Simulation summary

At the r2SCAN+D3(BJ) level, WCl6 (R-3) (at 6 GPa) shows a theoretical band gap of 1.49 eV.
At the WC level, Pb3Si3N8 (P-6, no. 174) shows an energy of formation of 0.08 eV per atom.
According to TM, Fe2AgS4 (Fd-3m) (remark: not the ground state) has a theoretical band gap of 0.00 eV.
According to r2SCAN, In3Ga4P6As (R3m) (+2% biaxial strain in the (0001) plane) has a volume of 23.7 Å³ per atom.
At the SCAN level, CaTlInPbCl6 (R3, no. 146) (remark: doubtful: it includes the strain energy of another functional's geometry) shows an energy of formation of -1.61 eV per atom.
At the r2SCAN+D4 level, C28H12F4N4O2S2 (P-1, no. 2) (under 1 GPa) shows a theoretical smallest direct gap of 0.392 eV.
At the PBEsol level, K2S3 (Cmc2_1, no. 36) (+1.6% uniaxial strain parallel to [100]) shows a static permittivity of 7.7.
At the HSE06 level, NbPd2Al (P6_3/mmc, no. 194) shows a density of states within about 0.2 eV of the Fermi level of 0.442 states/eV per atom.
At the LDA level, MnCo7 (Fm-3m, no. 225) shows a net moment of 1.29 μB per atom.
According to SCAN+rVV10, ordered CsBaAs0.5Sb0.5 (P4mm, no. 99) has a mean electron mass of 0.30 electron masses.
At the LDA level, δ-Ni2Si (under biaxial strain of -2.25% in the (100) plane, other dimensions fixed) shows a theoretical band gap of 0.00 eV. Experiment gives unstrained Ni2Si (Pnma) a band gap of 0 eV (metallic, no gap).
At the rSCAN level, SnS (P21/m) (+2% biaxial strain in the (001) plane) (remark: doubtful) shows a mean electron mass of 0.20 electron masses. Experimentally, unstrained SnS (Pnma) has an electron mass of 0.45 m_e (density-of-states, approximate).
At the rVV10 level, C5H3At2N (Fmm2, no. 42) (keeping the C5H3I2N lattice) shows a bulk modulus of 20 GPa.
According to PBEsol, Mg2CuGaSe4 (I-4, no. 82) (under 4 GPa) has a volume of 22.5 Å³ per atom.
At the mTASK level, tetragonal BiOBr (under biaxial strain of -4.5% in the (001) plane, other dimensions fixed) shows an onset of strong absorption (10 per μm) of 5.106 eV, a reflectance at 589 nm of 15.79 %, a refractive index at 589 nm of 2.319, an extinction coefficient at 589 nm of 0.000, a refractive index at 193 nm of 3.166 and an extinction coefficient at 193 nm of 1.550. In the lab, BiOBr (layered BiOBr, P4/nmm) shows a refractive index of 2.2 (nanostructure, at 1550 nm, in the basal plane, spectral ellipsometry).
At the PBEsol level, NpPd2Si2 (I4/mmm) (+3.6% biaxial strain in the (110) plane) (remark: not the ground state) shows a lattice constant a of 4.020 Å, a lattice constant c of 10.62 Å, a density of 9.821 g/cm³, a mean distance to the nearest neighbour of 2.545 Å, a shortest distance from Si to its first shell of neighbours of 2.384 Å and a longest distance from Si to its first shell of neighbours of 2.486 Å.